First-principles data

When C1 Ge2 Sn1 (No. 160) (at 6 GPa) is calculated with HSE, the volume is 18 Å³/atom. We ran r2SCAN-L on the Rh-Ni-Al compound RhNi2Al3 (No. 123) and found that its formation energy is -0.8 eV/atom. We ran HSE06+BSE on C1 Ca2 Cl2 N2 (No. 12) and found that its binding energy of the lowest direct exciton is 1.484 eV, its energy of the lowest bright exciton is 5.319 eV and its refractive index at 589 nm with excitons is 1.935. When MnNi5 (P2/m) is calculated with PBEsol+SOC, the density of states within about 0.4 eV of the Fermi level is 1.334 states/eV per atom, the largest spin moment on one atom is 3.180 μB and the largest orbital moment on one atom, in size is 0.037 μB. When the Pd-Cu-Ga compound Pd2CuGa (No. 123) is calculated with RPA@r2SCAN, the formation energy is -0.5 eV/atom. We ran AM05 on MgNbCo2 (P4/mmm) (remark: without LO-TO splitting) and found that its highest zone-center phonon frequency is 318 cm-1. When Mg4 S2 Se1 Te1 (No. 121) is calculated with HSE, the calculated smallest direct gap is 3.177 eV. We ran HSE12 on Ni (No. 223) and found that its density of states within about 0.2 eV of the Fermi level is 0.102 states/eV per atom, its spin polarisation near the Fermi level is 99.99 % and its largest spin moment on one atom is 1.133 μB. As measured, Ni (Fm-3m) has an ordered moment of 0.6 μB (for Ni, reduced to saturation at 0 K).